DFT results

Task: estimate the r2SCAN+D4 result for an Ag-for-Hg substitution (AgHg) (site 1 of 2) in BeHg3S4 (space group I-42m) (1 in 24).
Answer: total magnetic moment per cell 0.920 μB and maximum local spin moment 0.151 μB

Q: What does HSE give for a neutral Hf-on-Ta antisite (HfTa) in HfTaB4 (space group P6/mmm) (54-atom cell, from the pure elements) (remark: doubtful: it includes the strain energy of another functional's geometry)?
A: The defect formation enthalpy ΔH_f is -1.09 eV.

Task: estimate the HSE result for the (100) Al4Si surface (space group I4/m) (12.5 Å film).
Answer: E_vac − E_F 4.17 eV

Task: estimate the r2SCAN+rVV10 result for WRu5 (space group P-62m).
Answer: mean atomic volume 13.8 A^3/atom

Q: What does r²SCAN give for Fe substituting for Sn in Sr2SnO4 (space group Cmce) (1 in 4)?
A: The calculated ε(lowest unoccupied) − ε(highest occupied) is 0.576 eV.

Task: estimate the r²SCAN result for a neutral Sn-on-Pb antisite (site 1 of 4) in Pb5Sn3S8 (space group Pmm2) (32-atom cell) (remark: doubtful: the cells may differ in a second way, such as a distortion that only some of them made, so their differences needn't come from the stated change).
Answer: maximum host-atom displacement 0.252 angstrom

Task: estimate the GLLB-SC result for a sheet of TlAsS2 (space group P-1) (1 layer).
Answer: CBM effective mass 5.29 m_e

Q: What does GGA-PBEsol give for the (001) LiPoO2Br surface (space group P21/m) (14.4 Å film)?
A: The conduction band minimum below the vacuum level is 4.06 eV.

Q: What does r²SCAN give for the (110) BaPt2Sb2 surface (space group C2/m) (14.3 Å film)?
A: The average DOS within approximately ±0.2 eV of the Fermi level is 0.449 states/eV per atom.

Q: What does GGA-PBEsol give for a (100) film of CaAu2In2 (about 9 Å thick (on the ordered crystal's own axes))?
A: The average DOS within approximately ±0.2 eV of the Fermi level is 0.611 states/eV per atom.

Task: estimate the r2SCAN+rVV10 result for a Pt-for-Al substitution (PtAl) in L21 NbRu2Al (1 in 8).
Answer: average DOS within approximately ±0.4 eV of the Fermi level 0.346 states/eV per atom

Q: What does GGA-PBEsol give for a K-for-Ba substitution (KBa) in BaCaCdAs2 (space group Cmc21) (1 in 6)?
A: The substitution energy is 1.92 eV.

Task: estimate the vdW-DF-C09 result for a Rh-for-Co substitution (RhCo) in Co4InO8 (space group F-43m) (1 in 8).
Answer: average DOS within approximately ±0.4 eV of the Fermi level 0.816 states/eV per atom, spin polarization around the Fermi energy -27.36 %, total magnetic moment per cell 1.94 μB and maximum local spin moment 0.256 μB

Q: What does r²SCAN give for a Cd-for-Ga substitution (CdGa) in Ca2AuGa (space group Fm-3m) (1 in 8)?
A: The a-axis lattice constant is 7.273 angstrom, the mean distance between the dopant and its 8 nearest neighbours is 3.211 angstrom and the volume change per atom is 0.768 %.

Task: estimate the BEEF-vdW result for the (100) CaCu9Cd2 surface (space group P4/mbm) (12.4 Å film) (remark: doubtful: it includes the strain energy of another functional's geometry).
Answer: surface formation energy 1.13 J/m^2

Task: estimate the r²SCAN result for a neutral Ir vacancy (14-fold site) in V3Ir4Al8 (space group Pm-3m) (30-atom cell, from the pure elements) (remark: doubtful: the run may have ended in a false, metastable or unconverged electronic or spin state).
Answer: defect formation enthalpy ΔH_f 5.05 eV

Q: What does HSE give for an As-for-Si substitution (AsSi) in Ge8SiC (space group Imm2) (1 in 5) (remark: doubtful: it includes the strain energy of another functional's geometry)?
A: The substitution energy is 0.39 eV.

Q: What does rVV10 give for an I-for-Te substitution (ITe) (site 1 of 7) in Bi3Sb3S2Te7 (space group P1) (1 in 14) (remark: doubtful)?
A: The substitution energy is -0.49 eV.

Task: estimate the GGA-PBEsol result for Mg2PdSn2 (space group I41/amd).
Answer: lowest optical-branch frequency at the BZ center (negative for an imaginary mode) 49.39 1/cm

Q: What does vdW-DF-cx give for a S-for-Cl substitution (SCl) (next to 1 Mg and 2 Mn) in a sheet of Mg2MnCl6 (1 in 18) (remark: doubtful)?
A: The VBM depth below vacuum is 5.99 eV.

When La2O3 (C-form, Ia-3) is measured, the optical gap is 5.6 eV (film, onset of strong absorption, UV absorption edge).
Q: What does HSE give for a Cd-for-La substitution (CdLa) (site 1 of 2) in cubic La2O3 (space group Ia-3) (1 in 16)?
A: The calculated max. energy gap near E_F is 4.112 eV, the calculated ε(lowest unoccupied) − ε(highest occupied) is 0.000 eV, the total magnetic moment per cell is 1 μB and the maximum local spin moment is 0.156 μB.

Task: estimate the optB88-vdW result for a Cd-for-Si substitution (CdSi) in fluorite-type CoSi2 (25% Cd).
Answer: average DOS within approximately ±0.4 eV of the Fermi level 0.593 states/eV per atom

Task: estimate the MACE-MPA-0 (machine-learned potential) result for Ta6W5Ru (space group Immm) (remark: without LO-TO splitting).
Answer: top zone-centre optical mode 188 1/cm

Q: What does GGA-PBEsol give for Ru2IrO6 (space group P-3m1)?
A: The stiffness matrix element C33 is 448.7 GPa, the stiffness matrix element C44 is 146.8 GPa, the ν (Hill average) is 0.372, the longitudinal acoustic velocity (polycrystalline average) is 6.699 km s⁻¹, the transverse wave speed c_T in a polycrystalline solid is 3.021 km s⁻¹ and the Debye temperature Θ_D from the average sound velocity is 482.2 K.

Q: What does r²SCAN give for the (11-20) AgInTe2 surface (space group P3m1) (9.1 Å film)?
A: The VBM depth below vacuum is 5.33 eV.

Task: estimate the SevenNet-0 (machine-learned potential) result for the (110) surface of Pd4NiAl5 (space group P4/mmm) (8.5 Å film).
Answer: surface formation energy 1.06 J/m^2

Q: What does rev-vdW-DF2 give for a sheet of PtS2 (space group P63mc) (2 layers) (remark: doubtful)?
A: The VBM depth below vacuum is 6.06 eV.

Task: estimate the r2SCAN+D3(BJ) result for Cd3SnSe4 (space group I-42m).
Answer: directionally averaged hole effective mass (harmonic mean) 0.774 m_e

Task: estimate the DFT-LDA result for the neutral O vacancy (VO) (site 2 of 2) in MgCO3 (space group P321) (45-atom cell, from the pure elements) (remark: doubtful: it includes the strain energy of another functional's geometry).
Answer: defect formation enthalpy ΔH_f 5.63 eV

Q: What does DFT-LDA give for a Pb-for-In substitution (PbIn) in In2Bi2Se5 (space group P-3m1) (1 in 14) (remark: doubtful: it includes the strain energy of another functional's geometry)?
A: The substitution energy is 0.09 eV.

Task: estimate the GGA-PBEsol result for Ni6Au2Cu2In5 (space group P3m1).
Answer: average DOS within approximately ±0.4 eV of the Fermi level 0.589 states/eV per atom

In the lab, undoped ScVO4 (I41/amd) shows an optical gap of 3.49 eV (77 K, lowest band of the luminescence excitation spectrum).
Task: estimate the HSE12 result for a Nb-for-vanadium substitution (Nb(V)) in zircon ScVO4 (1 in 6).
Answer: calculated max. energy gap near E_F 4.767 eV and calculated ε(lowest unoccupied) − ε(highest occupied) 4.767 eV